First-principles data

Zr3NbC4 (R-3m) | the RPA on formation and cohesion (on r²SCAN's orbitals) (remark: from hcp Zr) | formation energy by the RPA: -0.94 eV per atom
C40 niobium digermanide | the RPA on formation and cohesion (on r²SCAN's orbitals) | formation energy by the RPA: -0.36 eV per atom | cohesive energy by the RPA: 5.26 eV per atom [observed: formation enthalpy = -20.8 kcal/mol (298 K)]
intermetallic InAlBi₂ (#122) | the RPA on formation and cohesion (on r²SCAN's orbitals) (remark: from fcc In) | formation energy by the RPA: -0.02 eV per atom
Y4HfN5 (I4/m) | the RPA on formation and cohesion (on r²SCAN's orbitals) | formation energy by the RPA: -1.91 eV per atom | cohesive energy by the RPA: 6.64 eV per atom
intermetallic Ta₃Al (#63) | the RPA on formation and cohesion (on r²SCAN's orbitals) | formation energy by the RPA: -0.16 eV per atom | cohesive energy by the RPA: 7.02 eV per atom [observed: Ta3Al (phase not stated): formation enthalpy = -37.2 kJ/mol (298 K, Knudsen effusion mass spectrometry)]
Zr2PdGa3 (Cm) | the RPA on formation and cohesion (on r²SCAN's orbitals) (remark: from hcp Zr) | formation energy by the RPA: -0.71 eV per atom
SrCaCu (Cmcm) | the RPA on formation and cohesion (on r²SCAN's orbitals) | formation energy by the RPA: -0.06 eV per atom | cohesive energy by the RPA: 2.17 eV per atom
intermetallic CaAgZn (#12) | the RPA on formation and cohesion (on r²SCAN's orbitals) | formation energy by the RPA: -0.25 eV per atom | cohesive energy by the RPA: 2.05 eV per atom
CuNi₂O₄ (copper nickel oxide) (#227) | the RPA on formation and cohesion (on r²SCAN's orbitals) | formation energy by the RPA: -0.87 eV per atom | cohesive energy by the RPA: 3.96 eV per atom
anti-rutile dititanium nitride | the RPA on formation and cohesion (on r²SCAN's orbitals) (remark: from hcp Ti) | formation energy by the RPA: -1.31 eV per atom [observed: formation enthalpy = -397.4 kJ/mol (handbook value quoted as experimental)]
RbPrB₁₂ (rubidium praseodymium boride) (#225) | the RPA on formation and cohesion (on r²SCAN's orbitals) | formation energy by the RPA: -0.28 eV per atom
intermetallic NiPd₂ (#139) | the RPA on formation and cohesion (on r²SCAN's orbitals) | formation energy by the RPA: -0.04 eV per atom | cohesive energy by the RPA: 3.84 eV per atom
BaPtSi₃ (barium platinum silicide) (#107) | the RPA on formation and cohesion (on r²SCAN's orbitals) | formation energy by the RPA: -0.60 eV per atom | cohesive energy by the RPA: 4.75 eV per atom
Ti₅TaC₃ (titanium tantalum carbide) (#12) | the RPA on formation and cohesion (on r²SCAN's orbitals) (remark: from hcp Ti) | formation energy by the RPA: -0.67 eV per atom
intermetallic WRh (#51) | the RPA on formation and cohesion (on r²SCAN's orbitals) | formation energy by the RPA: -0.16 eV per atom | cohesive energy by the RPA: 7.20 eV per atom
Hf₂Ta₂C₃ (hafnium tantalum carbide) (#12) | the RPA on formation and cohesion (on r²SCAN's orbitals) | formation energy by the RPA: -0.87 eV per atom | cohesive energy by the RPA: 8.03 eV per atom
FeCoGe₄ (iron cobalt germanide) (#97) | the RPA on formation and cohesion (on r²SCAN's orbitals) (remark: from ferromagnetic hcp Co) | formation energy by the RPA: 0.06 eV per atom
YScO2 (R-3m) | the RPA on formation and cohesion (on r²SCAN's orbitals) | formation energy by the RPA: -3.17 eV per atom | cohesive energy by the RPA: 6.45 eV per atom
LuBiO₂ (lutetium bismuth oxide) (#166) | the RPA on formation and cohesion (on r²SCAN's orbitals) | formation energy by the RPA: -2.50 eV per atom | cohesive energy by the RPA: 5.38 eV per atom
ZrAl₄C₄ (zirconium aluminum carbide) (#164) | the RPA on formation and cohesion (on r²SCAN's orbitals) (remark: from hcp Zr) | formation energy by the RPA: -0.46 eV per atom
intermetallic Ni₂Be (#139) | the RPA on formation and cohesion (on r²SCAN's orbitals) | formation energy by the RPA: -0.27 eV per atom | cohesive energy by the RPA: 4.17 eV per atom
MnAl₂Si (manganese aluminum silicide) (#136) | the RPA on formation and cohesion (on r²SCAN's orbitals) (remark: from α-Mn) | formation energy by the RPA: -0.25 eV per atom
rock-salt yttrium bismuthide (#225) | the RPA on formation and cohesion (on r²SCAN's orbitals) | formation energy by the RPA: -1.10 eV per atom | cohesive energy by the RPA: 4.50 eV per atom [observed: formation enthalpy = -44 kcal/mol, or -0.954 eV/atom (NaCl type)]
InGaN2 (Pmc21) | the RPA on formation and cohesion (on r²SCAN's orbitals) (remark: from fcc In) | formation energy by the RPA: -0.30 eV per atom